First-principles data

compound; symmetry; functional; remark; result; experiment
Cs5Ga3Se7; C2/m; r2SCAN+rVV10; -; calculated least direct gap 2.62 eV; -
ZrGe2O6; P-31m; HSEsol; -; "calculated least direct gap 5.57 eV; calculated band gap with spin-orbit coupling 5.38 eV; density 6.02 g/cm³; energy above competing phases 40 meV/atom"; -
Na5Hf2F13; C2/m; r²SCAN; -; calculated least direct gap 7.64 eV; -
Ga4GeSb2Te; I-42m; HSE06; -; "calculated least direct gap 0.82 eV; calculated band gap with spin-orbit coupling 0.59 eV"; -
double perovskite Ba2ScTaO6; Fm-3m; HSE06; -; calculated least direct gap 4.68 eV; band gap = 4.66 eV (powder, diffuse reflectance)
barium metatantalate (BaTa2O6); Pmma; HSE06; -; "calculated least direct gap 4.68 eV; calculated band gap with spin-orbit coupling 4.05 eV; density 7.78 g/cm³; energy above competing phases 30 meV/atom"; "BaTa2O6 (hexagonal, P6/mmm): density = 7.65 g/cm³ (experimental density); BaTa2O6 (orthorhombic): band gap = 4.1 eV; BaTa2O6 (tetragonal, P4/mbm): band gap = 3.8 eV"
Mg2HgSe3; Cmc21; r2SCAN+rVV10; -; calculated least direct gap 1.87 eV; -
Tl2Ti4(NO4)(PO4)5; C2; HSE06; -; "calculated least direct gap 3.97 eV; calculated band gap with spin-orbit coupling 3.94 eV; density 4.16 g/cm³; energy above competing phases 83 meV/atom"; -
In24RuAs7Se24; P1; HSE06; -; calculated least direct gap 0.91 eV; -
LiNdS2; P21/c; HSE06; 4f levels left out; "calculated least direct gap 2.78 eV; calculated band gap with spin-orbit coupling 2.45 eV"; -
SrNb2O4; Pbcm; HSE06; -; "calculated least direct gap 2.26 eV; calculated band gap with spin-orbit coupling 1.92 eV"; -
barium trimolybdate (BaMo3O10); P21/c; r²SCAN; -; calculated least direct gap 2.79 eV; -
CdC5N4H5Cl3; P21/c; HSE06; -; calculated least direct gap 3.23 eV; -
Sr2IrO5; Pnma; HSE06; -; calculated least direct gap 1.98 eV; -
Zn3BeSe4; P-43m; HSE06; -; "calculated least direct gap 2.99 eV; calculated band gap with spin-orbit coupling 2.85 eV"; -
Zn6VO4(PO4)3; P1; HSE06; -; "calculated least direct gap 5.38 eV; density 3.73 g/cm³; energy above competing phases 2 meV/atom"; -
potassium tetraperoxotantalate (K3Ta(O2)4); I-42m; HSE06; -; "calculated least direct gap 5.55 eV; calculated band gap with spin-orbit coupling 5.40 eV; density 3.78 g/cm³; energy above competing phases 117 meV/atom"; -
SbF5; C2/c; HSE06; -; "calculated least direct gap 6.10 eV; calculated band gap with spin-orbit coupling 5.98 eV"; -
scandium(III) telluride (Sc2Te3); P3m1; HSE06; -; "calculated least direct gap 1.89 eV; calculated band gap with spin-orbit coupling 0.69 eV"; -
CuZn2InS4; I-4; HSE06; -; "calculated least direct gap 2.02 eV; calculated band gap with spin-orbit coupling 2.02 eV"; -
Zn2GaO2N; Cmc21; HSE06; -; "calculated least direct gap 2.36 eV; calculated band gap with spin-orbit coupling 2.36 eV; density 5.81 g/cm³; energy above competing phases 5 meV/atom"; -
Cs2AgNdBr6; Fm-3m; HSEsol; 4f levels left out; calculated least direct gap 4.72 eV; -
barium orthovanadate (Ba3V2O8); R-3m; HSE06; -; "calculated least direct gap 5.57 eV; calculated band gap with spin-orbit coupling 5.38 eV"; optical gap = 4.0 eV (rhombohedral, fundamental absorption boundary, optical absorption), band gap = 3.8 eV (powder, diffuse reflectance)
Sc3GaO6; R-3; HSE06; -; calculated least direct gap 6.40 eV; -